First-principles data

ordered SnS0.25Se0.25Te0.5 [C2/m] by optB86b-vdW (remark: doubtful: it includes the strain energy of another functional's geometry) → ΔE_f -0.42 eV per atom
K3SbBr6 [Fm-3m] by WC → ΔE_f -1.54 eV per atom
Au2CdGeSe2Te2 [Fmm2] by SevenNet-0 (machine-learned potential) → ΔE_f -0.24 eV per atom
Mn3Pt2PdNi6 [Pmm2] by SevenNet-l3i5 (machine-learned potential) → ΔE_f -0.17 eV per atom
CuIn4 [I41/a] by PET-OMat-S (machine-learned potential) → ΔE_f 0.03 eV per atom
ordered W0.5Mo0.5O3 [R3m] by DFT-r2SCAN → ΔE_f -2.19 eV per atom
YTaO4 [Cmc21] by SevenNet-l3i5 (machine-learned potential) → ΔE_f -3.18 eV per atom [experimental value: YTaO4 (M' monoclinic, P2/c): formation enthalpy = -2067 kJ/mol (powder, 298 K, oxide melt solution calorimetry with literature oxide enthalpies)]
CsHfI3 [P63/mmc] by DFT-r2SCAN → ΔE_f -1.24 eV per atom
Cs2La2TeSe3 [P3m1] by optPBE-vdW → ΔE_f -1.81 eV per atom
Ti2SSe3 [Pm] by rev-vdW-DF2 → ΔE_f -1.23 eV per atom
BaNbN2O8 [P-3m1] by MS-B86bl (remark: doubtful: it includes the strain energy of another functional's geometry) → ΔE_f -0.82 eV per atom
Sn5Pb4Si [Cm] by TPSS (remark: doubtful: it includes the strain energy of another functional's geometry) → ΔE_f 0.25 eV per atom
BaHgSn [P63/mmc] by DFT-PBEsol → ΔE_f -0.65 eV per atom
HfCuF6 [R-3] by SevenNet-0 (machine-learned potential) → ΔE_f -2.90 eV per atom
ZrCr6Ge6 [P6/mmm] by PET-OMat-S (machine-learned potential) → ΔE_f -0.19 eV per atom
Ca2TiBiSe6 [R-3] by DFT-HSE06 (remark: doubtful: it includes the strain energy of another functional's geometry) → ΔE_f -1.14 eV per atom